DFT results

Calculations on Hg1 Pb1 S1 Se1 (P3m1, #156) with r2SCANh yield a calculated band gap of 1.55 eV.
With vdW-DF3-opt2, we obtain for InB3Sb2As2 (Amm2) a mean density of states in a window of roughly ±0.2 eV centred on E_F of 0.184 states/eV per atom.
Calculations on Rb2TeO2F4 (I4/m) (-2.4% uniaxial strain along [001]) with r2SCAN+D3(BJ) yield a ΔE vs. the undeformed cell of 0.210 meV atom⁻¹ and a uniaxial stress σ (positive in tension) of -0.152 GPa.
With DFT-PBEsol, we obtain for Cl6 Sn1 Zr1 (R-3, #148) a Voigt–Reuss–Hill shear modulus of 10.02 GPa, a VRH Young's modulus of 24.66 GPa, an elastic stiffness c11 of 26.64 GPa, an elastic stiffness c12 of 4.35 GPa and an elastic stiffness c13 of 11.88 GPa.
With DFT-r2SCAN, we obtain for Cs4Si2As3P (Cm) a formation enthalpy of -0.62 eV per atom.
Calculations on Cs2AsBr5 (I4mm) with DFT-r2SCAN yield an a of 8.080 angstrom, a lattice constant c of 9.875 angstrom, a theoretical density of 3.813 g/cc, an average nearest-neighbour interatomic distance of 2.871 angstrom and an average distance between Cs and its 10 nearest neighbours of 3.833 angstrom.
Calculations on rock-salt InN (ε_[111] = -1%, uniaxial) with DFT-r2SCAN (remark: without LO-TO splitting) yield a highest Γ-point phonon frequency of 289 cm^-1. Experimentally, InN (F-43m) has a highest zone-centre phonon of 457 cm⁻¹ (film, Raman scattering).
With WC, we obtain for layered hexagonal MgMoN₂ ((11-20) plane strained biaxially by +0.8%) a calculated minimum direct band gap of 1.568 eV.
With MACE-MPA-0 (machine-learned potential), we obtain for Pd3 Se5 Sn1 (R3, #146) a frequency of the lowest Γ-point optical mode (negative values denote imaginary frequencies) of 72.07 cm^-1.
Calculations on Bi1 Ge1 Te2 (R-3m, #166) with DFT-PBEsol yield a mean density of states in a window of roughly ±0.2 eV centred on E_F of 0.493 states/eV per atom and a Fermi-surface average of v_F of 9.780 10⁵ m/s.
With DFT-HSE06, we obtain for C4 Mo1 Si2 W1 (P3m1, #156) a V/N of 11.4 A^3/atom.
With PBE0, we obtain for Al2 Ga1 In1 N4 (R3m, #160) (under biaxial strain of -3.6% in the (0001) plane, other dimensions fixed) a calculated band gap of 2.87 eV.
With rMGGAC, we obtain for WTeCl4 (P-1) a direction-averaged hole mass m_h (harmonic mean) of 1.735 m_e.
Calculations on YCdCu (I4mm) with DFT-HSE06 yield a calculated band gap of 0.00 eV.
With DFT (LDA), we obtain for Zr2InAl (P4/mmm) (-1% biaxial strain in the (100) plane) a frequency of the lowest Γ-point optical mode (negative values denote imaginary frequencies) of 107.8 cm^-1.
With DFT-PBEsol, we obtain for chalcopyrite ZnSnAs₂ (ε_[001] = -0.8%, uniaxial) (remark: without LO-TO splitting) a highest Γ-point phonon frequency of 239 cm^-1.
Calculations on Au2 Br3 Cl1 (Pm, #6) with DFT (LDA) (remark: doubtful: it relaxed to a cell whose proportions differ from the given one's by over 8%) yield a V/N of 25.2 A^3/atom.
With DFT-r2SCAN, we obtain for IrNiIn4 (P4/mmm) (on the lattice of IrNiSn4) a frequency of the lowest Γ-point optical mode (negative values denote imaginary frequencies) of 82.46 cm^-1.
Calculations on MgPt2Si2 (C2/m) with DFT-r2SCAN yield a V/N of 16.5 A^3/atom.
Calculations on Ga2Al3PSb4 (R3m) with DFT-r2SCAN yield a formation enthalpy of -0.30 eV per atom.
Calculations on Al5 Ga1 N4 P2 (P3m1, #156) (at 3 GPa) with DFT-PBEsol yield a V/N of 13.0 A^3/atom.
With DFT (LDA), we obtain for N5 Ta2 W3 (P-6m2, #187) a mean density of states in a window of roughly ±0.2 eV centred on E_F of 0.386 states/eV per atom.
With DFT-PBEsol, we obtain for Au2 Co2 Mo1 (P-3m1, #164) (remark: without LO-TO splitting) a highest Γ-point phonon frequency of 240 cm^-1.
Calculations on Ba1 Mn2 Sb2 Sn2 Sr1 (Amm2, #38) with vdW-DF-cx (remark: doubtful: it includes the strain energy of another functional's geometry) yield a ΔE_mix vs. Cmcm BaMnSnSb and Cmcm SrMnSnSb of 3.645 meV atom⁻¹.